First-principles data

According to GFN1-xTB (tight binding), Ga5P2As2Sb in I-4m2 has a mean atomic volume of 24 Å^3/atom.

At the MACE-MPA-0 (machine-learned potential) level, SrPbTi2O6 in P4mm shows a mean atomic volume of 13 Å^3/atom.

At the DFT (PBEsol) level, SnTa4C3Ge2 in P3m1 shows a mean atomic volume of 17 Å^3/atom.

At the revPBE level, ZrTi2CoSi4 in Pm shows a mean atomic volume of 16 Å^3/atom.

According to DFT (PBEsol), NiAuSn8 in C222 has a mean atomic volume of 23 Å^3/atom.

According to revPBE+D3(BJ), LaAgZn in P-6m2 (+2% strain applied along the [11-20] axis) has a mean atomic volume of 22 Å^3/atom.

According to PET-OMat-S (machine-learned potential), MnFeAlAs in P21 (-1% strain applied along the [100] axis) has a mean atomic volume of 13 Å^3/atom.

At the DFT (PBEsol) level, Ga4AlP4As in R3m shows a mean atomic volume of 21 Å^3/atom.

Experimentally, Cs2NaYCl6 (Fm-3m) has a volume of 30.97 Å³/atom (diffraction). At the optB88-vdW level, Cs2NaYCl6 in Fm-3m shows a mean atomic volume of 30 Å^3/atom.

According to DFT (PBEsol), Li12CrMoN8 in P-4m2 has a mean atomic volume of 9 Å^3/atom.

According to MACE-MPA-0+D3(BJ) (machine-learned potential), KLaAu4O8 in I-4 has a mean atomic volume of 14 Å^3/atom.

At the rVV10 level, Sn4S2TeSe in Pm shows a mean atomic volume of 29 Å^3/atom.

At the MACE-MPA-0 (machine-learned potential) level, NiCu3 in Pmmm (biaxial ε_∥ = -3.6%, (001) plane) shows a mean atomic volume of 11 Å^3/atom.

In the lab, ZnS (P63mc) shows a volume of 19.81 Å³/atom (diffraction). At the revPBE level, wurtzite zinc sulfide shows a mean atomic volume of 21 Å^3/atom.